Computed values

| Crystal | Space group | Case | Functional | Remark | Result | lab value |
|---|---|---|---|---|---|---|
| AgCa₂LiBr₆ | R3 | - | PBEsol+D3 | - | V/N 27 A^3/atom | - |
| chalcopyrite copper aluminum diselenide | - | - | r²SCAN+D3(BJ) | without LO-TO splitting | maximum zone-center phonon frequency (no LO-TO splitting) 374 cm^-1 | - |
| Li₂ZnBr₄ (lithium zinc bromide) | I4̄ | - | optB88-vdW | - | V/N 27 A^3/atom | Li2ZnBr4 (Pnma): volume = 24.79 Å³/atom (diffraction) |
| Co2C | Pnnm | -1.5% biaxial strain in the (001) plane | PET-OMat-S (machine-learned potential) | - | E_strain 5.203 meV atom⁻¹; mean in-plane stress (negative in compression) -6.252 GPa | - |
| PdZr₆Si₂ | P6̄2m | - | DFT-PBEsol | - | theoretical band gap 0.0 eV | - |
| Li₃SbSeS₃ | Cm | - | vdW-DF3-opt2 | - | formation enthalpy -0.9 eV atom⁻¹ | - |
| PbGeSeTe | R3m | - | PET-MAD-S 1.6 (machine-learned potential) | - | arithmetic mean of the Voigt and Reuss shear moduli 16.76 GPa; aggregate Young's modulus Y (VRH) 41.81 GPa; elastic tensor component C11 64.82 GPa; elastic tensor component C12 16.68 GPa; elastic tensor component C13 20.33 GPa; elastic tensor component C33 26.58 GPa | - |
| AuYOSe | Cmme | - | DFT-PBEsol | - | bulk modulus B0 92 GPa | - |